Calculated properties

| Crystal | Space group | System | Method | Remark | Result | experimental value |
|---|---|---|---|---|---|---|
| C$_5$H$_{10}$N$_2$O$_6$ | P2$_1$, no. 4 | external pressure of 4 GPa | rVV10 | - | average volume per atom 7.6 Å³/atom | C5H10N2O6 (P21) at ambient pressure: volume = 9.01 Å³/atom (80 K, diffraction) |
| AlMn | Pm$\bar{3}$m, no. 221 | - | PBEsol+SOC | - | net magnetic moment μ 0.93 Bohr magnetons per atom | - |
| CoSr$_2$N$_2$O$_8$ | C2/m, no. 12 | external pressure of 8 GPa | HLE16 | - | net magnetic moment μ 0.23 Bohr magnetons per atom | - |
| Sn3Si2 | R-3m | at 2 GPa | PBEsol | - | DOS near E$_F$ (about ±0.2 eV) 0.082 states/eV per atom | - |
| NiIr$_2$Ru$_5$ | R$\bar{3}$m, no. 166 | using the Ru$_5$Co$_2$Ni cell parameters | PBEsol | - | DOS near E$_F$ (about ±0.2 eV) 1.294 states/eV per atom | - |
| MgCdZn2O4 | P3m1 | - | PBEsol | - | hole eff. mass (directional harmonic avg.) 0.605 m0 | - |
| Cr$_2$HfN | Cmmm, no. 65 | - | SevenNet-l3i5 (machine-learned potential) | without LO-TO splitting | maximum zone-center phonon frequency (no LO-TO splitting) 610 cm-1 | - |
| Mg3Cd2HgSe6 | P3m1 | at 2 GPa | PBEsol | - | average volume per atom 26.3 Å³/atom | - |